Ag2Nb3S5F [P63cm], carriers: both by DFT-HSE06 → minimum vertical separation between the two highest valence bands near the VBM (HSE06) 0.00 eV, HSE06 contrast between electron and hole directions 24.1, heavier-carrier mean m* from HSE06 0.64 m_e
Ta3O6(BO3) [Imma] by DFT-HSE06 → volume per atom 13.5 Å³/atom
ZnGeAs2 [P-4m2] by r²SCAN+rVV10 → net magnetization 0.00 μ_B/atom
perovskite iron titanium trioxide [Pnma] by r²SCAN+U → volume per atom 10.1 Å³/atom; vs lab value: FeTiO3 (R-3): volume 10.53 Å³/atom (diffraction)
AcVO4 [P21/c] by DFT-HSE06 → theoretical smallest direct gap 5.38 eV
Sc2IrZn [Fm-3m] by phonons alone in r²SCAN, at 300 K → electron mean free path λ at room temperature (r2SCAN) 7.0 nm
NaAu4Ga2 [P21/c] by r²SCAN+rVV10 → D_calc 12.53 g cm⁻³, signed distance to the hull of all other phases (positive above) -8 meV per atom, cohesion energy 3.48 eV/atom, density of states at the Fermi level 0.20 per eV per atom
NaCl-type lithium hydride by r²SCAN+rVV10 → volume per atom 8.0 Å³/atom; vs lab value: volume 8.45 Å³/atom (diffraction)
NaLaFe6Pt2Sb24 [R-3] by r²SCANh → D_calc 8.23 g cm⁻³, signed distance to the hull of all other phases (positive above) 89 meV per atom
MgScS2 [Fd-3m] by r²SCAN, for the best-conducting or the mean polarisation → lowest plasmon energy for the electric field along the most conductive direction or averaged over directions 1.73 eV
CoFe3Rh8O16 [P-4m2], double counting: following, bands: pbesol, kelvin: 600, wavelength: 633 by PBEsol+DMFT at 600 K with no U on the anions, paramagnetic, at long wavelengths → long-wavelength refractive index from DMFT 2.93
Sc3GeB [Pm-3m] by DFT-r2SCAN → formation energy per atom -0.59 eV/atom
Ga3Al [Pm-3m] by DFT-PBEsol → volume per atom 17.2 Å³/atom
tin hexaselenohypodiphosphate [R-3] by DFT-HSE06 → theoretical smallest direct gap 1.96 eV, D_calc 4.14 g cm⁻³, signed distance to the hull of all other phases (positive above) 26 meV per atom; vs lab value: Sn2P2Se6 (phase not stated): density 5.08 g/cm³ (monoclinic); Sn2P2Se6 (Pc): band gap 2.0 eV (77 K)
Al2Ti2SnGeSiO13 [P3] by DFT-r2SCAN → bulk modulus K 180 GPa
FeOCl-type titanium nitride iodide by r²SCAN+rVV10 → volume per atom 20.8 Å³/atom; vs lab value: volume 20.68 Å³/atom (diffraction)